Computed values

r2SCAN+rVV10 gives orthorhombic BaBiO$_2$Cl in Cmmm, #65 a volume of 21.9 Å3/atom.

r²SCAN gives hexagonal URuGe in P$\bar{6}$2m, #189 a volume of 18.4 Å3/atom.

PBE gives trigonal Mn$_4$FeGe$_3$ in P$\bar{3}$1m, #162 a volume of 13.5 Å3/atom.

r²SCAN gives monoclinic CsLiSO$_3$·2H$_2$O in Cm, #8 a volume of 12.7 Å3/atom. Measurements on it find a volume of 12.84 Å³/atom (diffraction).

r²SCAN predicts that monoclinic TlAg$_2$O$_3$ in C2/m, #12 has a volume of 15.8 Å3/atom.

HSEsol predicts that orthorhombic cesium tetrabromozincate in Pnma, #62 has a volume of 37.6 Å3/atom. In experiments on it, the volume is 38.24 Å³/atom (diffraction).

r2SCAN+D4 predicts that triclinic (HS$_2$O$_7$)(N$_2$S$_3$) in P$\bar{1}$, #2 has a volume of 14.4 Å3/atom.

PBE predicts that Mg3Au2Ga4 in I4/mmm has a volume of 18.8 Å3/atom.

PBE gives cubic Mg$_2$NiSn in F$\bar{4}$3m, #216 a volume of 17.9 Å3/atom.

r²SCAN gives tetragonal TiAl$_2$ in I4$_1$/amd, #141 a volume of 15.7 Å3/atom. As measured, TiAl2 (Cmmm) has a volume of 16.09 Å³/atom (diffraction).

r2SCAN+U predicts that CoMnFeO3F in Pnma has a volume of 11.5 Å3/atom.

PBE gives tetragonal NaMgAs in P4/nmm, #129 a volume of 23.4 Å3/atom. As measured, it has a volume of 23.18 Å³/atom (diffraction).

r2SCAN+rVV10 predicts that monoclinic CsReO$_2$F$_4$ in Cm, #8 has a volume of 17.6 Å3/atom.

r²SCAN gives cubic MgMnHg$_2$ in Fm$\bar{3}$m, #225 a volume of 19.2 Å3/atom.

r2SCAN+U predicts that orthorhombic KPbVO$_4$ in Cmcm, #63 (no spin) has a volume of 16.8 Å3/atom.

r²SCAN gives Li2OsO4 in I41md a volume of 9.3 Å3/atom.

r2SCAN+rVV10 gives rhombohedral K$_3$Ag$_2$Te$_2$Cl in R$\bar{3}$m, #166 a volume of 30.9 Å3/atom.

HSEsol gives hexagonal KHgP in P6$_3$/mmc, #194 a volume of 26.9 Å3/atom.

HSE06 gives tetragonal Cs$_2$NbSeCl$_5$ in I4mm, #107 a volume of 33.6 Å3/atom.

PBE gives monoclinic Cs$_{12}$Ag$_2$S$_5$ in C2/m, #12 a volume of 54.4 Å3/atom.

r²SCAN gives tetragonal lead fluoride in P4/nmm, #129 a volume of 15.6 Å3/atom. When PbF2 (Fm-3m) is measured, the volume is 17.46 Å³/atom (diffraction).

r²SCAN predicts that hexagonal CeCoP in P6$_3$/mmc, #194 has a volume of 17.4 Å3/atom.

r2SCAN+rVV10 predicts that monoclinic KNiVF$_5$ in C2/m, #12 has a volume of 12.6 Å3/atom.

r2SCAN+D4 gives monoclinic NbI$_3$Br in C2/m, #12 a volume of 35.9 Å3/atom.

r²SCAN gives Tc5Si3 in I4/mcm a volume of 13.3 Å3/atom.

r2SCAN+U+rVV10 predicts that monoclinic NaMnF$_4$ in C2/c, #15 has a volume of 11.9 Å3/atom. Experiment gives NaMnF4 (P21/c) a volume of 12.78 Å³/atom (diffraction).

PBE gives C15 HfCo$_2$ in Fd$\bar{3}$m, #227 a volume of 13.6 Å3/atom. Experimentally, HfCo2 (Fd-3m) has a volume of 13.68 Å³/atom (diffraction).

PBE predicts that filled skutterudite LaFe$_4$P$_{12}$ has a volume of 14.1 Å3/atom. In the lab, LaFe4P12 (Im-3) shows a volume of 14.13 Å³/atom (diffraction).

r2SCAN+U gives triclinic LaYCoAlO$_6$ in P$\bar{1}$, #2 (no spin) a volume of 10.6 Å3/atom.

r²SCAN gives orthorhombic LaOsAl$_2$ in Cmcm, #63 a volume of 20.8 Å3/atom.

rev-vdW-DF2 gives monoclinic InTeI in P2$_1$/c, #14 a volume of 38.9 Å3/atom. In experiments on InTeI (P21/c), the volume is 38.96 Å³/atom (diffraction).

r2SCAN+rVV10 gives orthorhombic Ag$_2$HgGeSe$_4$ in Pmn2$_1$, #31 a volume of 26.0 Å3/atom.